DFT results

We ran r2SCANh on zinc-blende ZnS in F$\bar{4}$3m, No. 216 and found that its calculated E$_{g}$^dir is 3.37 eV. When ZnS (F-43m) is measured, the band gap is 3.7 eV (sphalerite, 0 K).

We ran HSE06 on ThOTe in P4/nmm (remark: it relaxed far from the starting structure) and found that its calculated E$_{g}$^dir is 1.37 eV. In experiments on it, the optical gap is 1.45 eV (at an unstated temperature, by optical absorption, on a single crystal).

We ran QSGW on orthorhombic cadmium orthostannate (on the r2SCAN structure) and found that its calculated E$_{g}$^dir is 3.40 eV.

When Eu$_{3}$Sb$_{4}$S$_{9}$ in Pnma, No. 62 (on the r2SCAN structure) is calculated with HSE06, the calculated E$_{g}$^dir is 0.49 eV.

We ran r2SCANh on fluorite CdF2 in Fm-3m and found that its calculated E$_{g}$^dir is 5.39 eV. When it is measured, the smallest direct gap is 8.7 eV.

When ZnSc2S4 in Fd-3m (on the r2SCAN structure) is calculated with B3LYP, the calculated E$_{g}$^dir is 1.94 eV. Experiment gives it an optical gap of 2.1 eV (spinel, optical absorption).

When α-trimanganese tetroxide (on the r2SCAN+U structure) is calculated with r2SCANh, the calculated E$_{g}$^dir is 2.20 eV.

We ran r2SCAN on lithium hydroxide in P4/nmm, No. 129 and found that its calculated E$_{g}$^dir is 4.85 eV.

We ran HSEsol on tin niobate in C2/c, No. 15 and found that its calculated E$_{g}$^dir is 2.60 eV.

When rock-salt lithium chloride in Fm$\bar{3}$m, No. 225 (on the r2SCAN structure) is calculated with B3LYP, the calculated E$_{g}$^dir is 8.21 eV. Experimentally, LiCl (Fm-3m) has a band gap of 9.4 eV (rock salt, mostly low-temperature values).

We ran BLYP on rubidium tetrachloroaurate in C2/c, No. 15 and found that its calculated E$_{g}$^dir is 1.80 eV.

We ran HSE06+D3 on RbAuI3 in C2/m and found that its calculated E$_{g}$^dir is 1.06 eV.

We ran r2SCAN+rVV10 on titanium oxybromide in Pmmn, No. 59 and found that its calculated E$_{g}$^dir is 0.34 eV. In the lab, TiOBr (Pmmn) shows a band gap of 2.0 eV (single crystal, transmittance edge).

We ran B3LYP on rhombohedral boron carbide in R$\bar{3}$m, No. 166 and found that its calculated E$_{g}$^dir is 3.09 eV. In experiments on B4C (R-3m), the band gap is 2.1 eV (rhombohedral, 298 K, listed as direct).

We ran r2SCAN+rVV10, corrected for spin-orbit coupling on Pb$_{3}$B$_{3}$O$_{10}$N in Pnma, No. 62 and found that its calculated E$_{g}$^dir is 3.36 eV.

When marcasite-type osmium diantimonide is calculated with r2SCAN, corrected for spin-orbit coupling, the calculated E$_{g}$^dir is 0.90 eV.